foordite Nb$_2$SnO$_6$ by HSE06 => calculated band gap 2.5 eV [measured: optical gap = 2.33 eV (roughly, with about 2.45 eV in most powders from a flux, at an unstated temperature, by diffuse reflectance)]
Co2 Ge3 Si1 Zr5 [P3m1] by v2-sregTM => calculated band gap 0.0 eV
As4 Ga1 In5 N2 [Cm], -3% biaxial strain in the (010) plane by PBEsol => calculated band gap 0.0 eV
F1 P1 S3 [Pc], +2.4% biaxial strain in the (100) plane by LDA => calculated band gap 2.1 eV
Al5 Cu6 Ta1 [Cmmm], +2.4% biaxial strain in the (001) plane by r2SCAN+SOC => calculated band gap 0.0 eV
Pb3SnHf2O9 [P4/mmm], at 1.5 GPa by HSE06 => calculated band gap 3.6 eV
coesite (SiO$_2$) [C2/c] by GW (G0W0@r2SCAN) => calculated band gap 9.0 eV [measured: SiO2 (phase not stated): band gap = 9.0 eV (indirect)]
B2 Pd3 Yb1 [P6/mmm] by r²SCAN (remark: 4f levels left out) => calculated band gap 0.0 eV
Fe2 Se2 Tl1 [I4/mmm] by WC => calculated band gap 0.0 eV
Se1 Zn1 [P$\bar{3}$m1] by HSE06 => calculated band gap 2.5 eV [measured: Se1 Zn1 (cubic (Td)): band gap = 2.82 eV (single crystal, direct)]
CuV2O6 [P-1], -1% uniaxial strain along [001] by HISS => calculated band gap 4.4 eV
SrMoTeO6 [P312] by r²SCAN => calculated band gap 1.2 eV
HfRh [P4/mmm], on the lattice of TaRh by LDA (VWN) => calculated band gap 0.0 eV [measured: unstrained HfRh (phase not stated): band gap = 0 eV (a metal, no gap)]
CeZnIn [P63/mmc], +1.5% biaxial strain in the (11-20) plane by HSE06 => calculated band gap 0.0 eV
C₁₂H₈AgN₅O₃ [No. 5] by LDA => calculated band gap 1.6 eV
Fe4 Ni1 Pt1 [P6/mmm] by PBEsol => calculated band gap 0.0 eV
Cr1 Hf1 N1 [P4/nmm], +1% uniaxial strain along [001] by HSE06 => calculated band gap 0.0 eV
Cd1 Mg1 Se2 [Amm2] by DD-r2SCANH => calculated band gap 2.9 eV
Pt12AlSi3 [P4/mmm] by PBEsol => calculated band gap 0.0 eV
zinc-blende SiGe, -1% uniaxial strain along [001] by GFN1-xTB (tight binding) => calculated band gap 0.3 eV [measured: Si0.5Ge0.5 (alloy, amorphous): optical gap = 1.43 eV (film, hydrogenated a-Si,Ge:H, about 50 at.% Ge, magnetron sputtered, Tauc plot)]
Pt3 Sb4 Sr2 Zr1 [P$\bar{4}$m2], +2.4% biaxial strain in the (001) plane by HSE12s+SOC => calculated band gap 0.0 eV
As2 Cs1 Li4 Rb1 [Pmm2] by PBEsol => calculated band gap 0.7 eV
Ge1 Mg1 Na2 S4 [I$\bar{4}$2m] by HSE06 => calculated band gap 3.8 eV
Mg4HgS5 [R-3m] by LDA => calculated band gap 0.7 eV
As2 S1 Se2 [C2/m], at 0.5 GPa by r2SCAN+D3(BJ) => calculated band gap 0.8 eV [measured: As2 S1 Se2 (amorphous) at ambient pressure: optical gap = 1.62 eV (298 K, photon energy where absorption coefficient is about 8 cm-1, optical transmission)]
Ag1 S2 Tl1 [Amm2] by HSE06 => calculated band gap 0.0 eV [measured: Ag1 S2 Tl1 (phase not stated): band gap = 1.1 eV]
Co1 Ni5 Si3 [Amm2] by r2SCAN+rVV10 => calculated band gap 0.0 eV
Ge3 Mo1 Nb2 Si3 [C2] by r2SCAN+SOC => calculated band gap 0.0 eV
Mn2 Se1 Te1 [P3m1] by HISS (remark: not the ground state) => calculated band gap 1.6 eV [measured: Mn2 Se1 Te1 (alloy, P63mc): band gap = 2.7 eV (film, UV-visible optical transmission)]
AsOF [P21], +1% biaxial strain in the (010) plane, other dimensions held by HSE06+D3(BJ) => calculated band gap 5.1 eV
Cu1 In1 Te2 [Pmn2$_1$], +1.5% biaxial strain in the (001) plane by r²SCAN => calculated band gap 0.0 eV [measured: unstrained Cu1 In1 Te2 (chalcopyrite, I-42d): band gap = 0.95 eV (298 K)]
As1 Bi2 Cs1 Zn4 [P4/mmm] by HSE06 => calculated band gap 0.0 eV